* ZnS (zinc(II) sulfide) (space group F-43m, No. 216), on the lattice of ZnSe: r2SCAN meta-GGA (remark: without LO-TO splitting) highest Γ-point phonon frequency 201 cm^-1; vs expt.: unstrained ZnS (F-43m): highest zone-centre phonon 277 cm⁻¹ (Raman scattering at room temperature)
* C1 N2 Ta3 (space group P63/mmc, No. 194): DFT (PBEsol) E_form -0.9 eV/atom
* Ge2 Si2 Ti1 V1 (space group C2, No. 5): r2SCAN meta-GGA density of states N(E) averaged over approximately E_F ± 0.2 eV 0.332 states/eV per atom
* Hf3 O8 Sn1 (space group P-43m, No. 215): MACE-MPA-0+D3(BJ) (machine-learned potential) longitudinal wave velocity of the polycrystalline aggregate 5.460 km/s, transverse elastic wave velocity in the polycrystal 2.173 km/s, elastic Debye temperature θ_D 328.6 K
* Al1 Ga5 N6 (space group R3, No. 146), -0.8% uniaxial strain along [0001]: DFT (PBE) mean ε_trans 0.152 %
* Cu1 F12 Fe1 Rh2 (space group P-1, No. 2): DFT (PBE) volume 13 A^3/atom
* Cl2 F6 Mo1 V1 (space group Fm-3m, No. 225): DFT (PBE) (remark: not the ground state) magnetic moment 0.3 μB per atom
* Al2 Ca1 In2 (space group Imm2, No. 44): PET-OMat-S (machine-learned potential) (remark: doubtful: it relaxed to a cell whose proportions differ from the given one's by over 8%; without LO-TO splitting) highest Γ-point phonon frequency 305 cm^-1
* Al2 B3 Ga1 N6 (space group P3m1, No. 156), at 2 GPa: rev-vdW-DF2 volume 8 A^3/atom
* Fe3 Ti1 (space group P4/mmm, No. 123): PET-OMat-S (machine-learned potential) E_form -0.2 eV/atom
* As2 Ga3 P1 (space group P3m1, No. 156), on the lattice of In3As2P: DFT (PBEsol) bulk modulus B 20 GPa
* MnFeP2 (space group Pmc21): PET-OMat-S (machine-learned potential) volume 12 A^3/atom
* Zn2HfSnO6 (space group R3), +1% uniaxial strain along [11-20], other dimensions held: HSE06@PBE calculated band-gap energy 4.5 eV
* Ge1 Hf1 O8 Zr2 (space group P2/m, No. 10): RPBE (remark: doubtful: it includes the strain energy of another functional's geometry) E_form -2.7 eV/atom
* InAlAs2 (space group P-6m2): PW91 volume 26 A^3/atom
* Mo7 N8 Ru1 (space group P-3m1, No. 164), -1.5% biaxial strain in the (0001) plane, other dimensions held: PET-OMAD-S (machine-learned potential) strain energy E_s 10.54 meV per atom, average in-plane normal stress (+ tensile, − compressive) -11.97 GPa
* Ag1 In1 O1 (space group P4/mmm, No. 123): DFT (PBE) mass density 7.300 g/cc, mean NN distance 2.305 Å, a 3.495 Å, c lattice constant 4.445 Å, average of the 4 shortest interatomic distances from the Ag site 2.471 Å
* Al3 B1 In2 N6 (space group Cm, No. 8): GLLB-SC calculated band-gap energy 2.8 eV
* Hf3TaNb2C6 (space group P-3m1), -1.2% biaxial strain in the (11-20) plane: DFT (PBE) density of states N(E) averaged over approximately E_F ± 0.4 eV 0.288 states/eV per atom, strain energy E_s 7.396 meV per atom, average in-plane normal stress (+ tensile, − compressive) -7.766 GPa
* Al1 B2 N3 (space group R32, No. 155): HSE06@PBE calculated E_g^dir 2.717 eV
* CdZnP2S6 (space group C2), +2% biaxial strain in the (001) plane, other dimensions held: PBE+D3(BJ) conduction-band effective mass 0.28 m0
* O8 Rb1 V4 (space group Cm, No. 8): r2SCAN meta-GGA maximum site-projected spin moment 1.680 Bohr magnetons
* Cu2ZnSnS4 (space group I-4), +1.6% uniaxial strain along [001], other dimensions held: DFT (PBE) strain energy E_s 1.293 meV per atom, longitudinal stress in uniaxial tension (+) or compression (−) 1.423 GPa
* Ga1 In2 P3 (space group P3m1, No. 156), +1.5% biaxial strain in the (0001) plane: GW (G0W0@PBE) calculated E_g^dir 1.067 eV
* Bi1 S6 Sb3, 2D sheet, on the lattice of BiSb3Se6: HSE06@PBE calculated E_g^dir 1.625 eV
* alpha-sodium metaaluminate, +1% uniaxial strain along [1-100]: DFT (PBEsol) (remark: doubtful) hole effective mass m_h* harmonically averaged over directions 2.138 m0
* La2WO6 (space group R-3): DFT (PBE) volume 21 A^3/atom; vs expt.: La2WO6 (Pmn21): volume 15.04 Å³/atom (298 K, diffraction)
* ordered Mg0.5Cd0.25Zn0.25S (space group Pm, No. 6): DFT (PBE) E_form -1.1 eV/atom
* Ga1 In1 Mg1 O4 (space group R3m, No. 160), +3% biaxial strain in the (0001) plane: PET-OMat-S (machine-learned potential) volume 13 A^3/atom
* Pb1 Se1 Sn2 Te2 (space group P3m1, No. 156): HSE06 hybrid DFT calculated band-gap energy 0.5 eV
* cubic hafnium dioxide: DFT (PBE) lowest q = 0 optical phonon frequency ν_opt (minus sign if imaginary) 224.9 cm^-1
* ordered Ge0.625Si0.375 (space group P3m1, No. 156), +1.2% uniaxial strain along [1-100]: PBE0 calculated E_g^dir 1.375 eV